{"formula": "cubic ThRu2", "sg": "Fd-3m, no. 227", "case": "(111) slab", "xc": "r²SCAN", "γ_surf [J/m²]": 1.8}
{"formula": "orthorhombic HfFeAl", "sg": "Amm2, no. 38", "xc": "r²SCAN", "shear modulus μ [GPa]": 87, "Young's modulus [GPa]": 215}
{"formula": "orthorhombic Mg2(BO3)F", "sg": "Pnma, no. 62", "xc": "HSE06", "calculated Eg [eV]": 6.6}
{"formula": "Al2Ti7O15", "sg": "C2/m", "case": "(001) surface", "xc": "r²SCAN", "γ_surf [J/m²]": 1.0}
{"formula": "Ba2PtH6", "sg": "Cmce", "xc": "an optimally tuned hybrid (PBE-based, with a spin-orbit correction)", "offset of the lowest direct gap above the band gap, calculated with the optimally tuned hybrid [eV]": 0.01}
{"formula": "Ruddlesden-Popper Ba2SnO4", "sg": "I4/mmm, no. 139", "xc": "r2SCAN+rVV10", "magnetic moment [μ_B/atom]": 0.0}
{"formula": "breithauptite (NiSb)", "sg": "P63/mmc", "xc": "PBEsol+DMFT at 600 K with a fixed double counting, paramagnetic", "DMFT gap in the paramagnetic phase [eV]": 0.0, "DMFT quasiparticle mass enhancement m*/mb": 1.20, "DMFT Sommerfeld coefficient per mole of formula units [mJ/(mol K²)]": 2.3, "largest equal-time local moment along one axis in DMFT [Bohr magnetons]": 0.96, "largest long-time local moment (z component, paramagnetic DMFT) [Bohr magnetons]": 0.05}
{"formula": "orthorhombic Au2ZrAl", "sg": "Pmmn, no. 59", "case": "(012) slab", "xc": "r²SCAN", "γ_surf [J/m²]": 1.2}
{"formula": "monoclinic InGaAsP", "sg": "Cc, no. 9", "xc": "r2SCAN+rVV10", "density ρ [g/cm3]": 5.06, "energy above the lowest-energy combination of other phases [meV per atom]": 33, "atomisation energy per atom [eV per atom]": 3.48}
{"formula": "zinc-blende BP", "sg": "F-43m", "xc": "r2SCAN+U+rVV10", "volume [Å^3/atom]": 12, "lab value": "volume 11.68 Å³/atom (diffraction)"}
{"formula": "cubic Rb2LiAlF6", "sg": "Fm-3m, no. 225", "xc": "r²SCAN", "density ρ [g/cm3]": 4.02, "energy above the lowest-energy combination of other phases [meV per atom]": 20, "atomisation energy per atom [eV per atom]": 4.64}
{"formula": "Pb", "sg": "Fm-3m", "case": "(111) surface", "xc": "r²SCAN", "γ_surf [J/m²]": 0.3, "lab value": "Pb (Fm-3m): mean surface energy 0.56 J/m² (generally measured just below the melting point)"}
{"formula": "hexagonal Fe3Ir", "sg": "P-6m2, no. 187", "xc": "r²SCAN", "ΔEf [eV per atom]": 0.1}
{"formula": "orthorhombic ScNiSi", "sg": "Pnma, no. 62", "xc": "a learned potential, quasi-harmonic to first order, on a structure that the potential relaxed and DFT didn't", "average linear thermal expansion coefficient at 300 K (machine-learning potential) [ppm/K]": 9.9, "average linear CTE (300–1000 K, MLIP) [ppm/K]": 10.8, "Grüneisen parameter γ at 300 K (MLIP)": 1.63, "(∂P/∂T)_V at 300 K from a machine-learned interatomic potential [MPa/K]": 4.09, "MLIP-predicted coefficient of thermal expansion αa at 300 K [ppm/K]": 12.3, "αb (300 K, MLIP) [ppm/K]": 9.4}
{"formula": "Ba2ZnP2", "sg": "Ibam", "case": "(130) surface", "xc": "r2SCAN+rVV10", "γ_surf [J/m²]": 0.6}
{"formula": "half-Heusler ZrCoSb", "sg": "F-43m, no. 216", "case": "(210) slab, NM calculation", "xc": "r²SCAN", "γ_surf [J/m²]": 2.0}
{"formula": "Mn3Pt", "sg": "P63/mmc", "case": "(30-31) surface", "xc": "r²SCAN", "E_vac − EF [eV]": 4.3}
{"formula": "orthorhombic VNiSi", "sg": "Pnma, no. 62", "xc": "r²SCAN", "volume [Å^3/atom]": 12}
{"formula": "cubic MoRu4Ga3", "sg": "Im-3m, no. 229", "xc": "r²SCAN", "shear modulus μ [GPa]": 92, "Young's modulus [GPa]": 245}
{"formula": "K3As", "sg": "P63/mmc", "xc": "HSE06", "calculated direct band gap [eV]": 0.79}
{"formula": "tetragonal Fe29InO40", "sg": "I-4, no. 82", "xc": "r2SCAN+U", "ΔEf [eV per atom]": -1.7}
{"formula": "anti-Ruddlesden-Popper Sr4P2O", "sg": "I4/mmm, no. 139", "xc": "r²SCAN", "ΔEf [eV per atom]": -1.8}
{"formula": "Ag2BeSiS4", "sg": "I-4", "xc": "AFQMC on the volume (with the RPA's size correction)", "B0 (AFQMC) [GPa]": 77.6, "volume from auxiliary-field quantum Monte Carlo [Å^3/atom]": 18.95, "ΔV/V (AFQMC − DFT) [%]": -0.8}
{"formula": "orthorhombic Sr5(BO3)3Br", "sg": "C2221, no. 20", "xc": "r²SCAN", "incompressibility [GPa]": 77}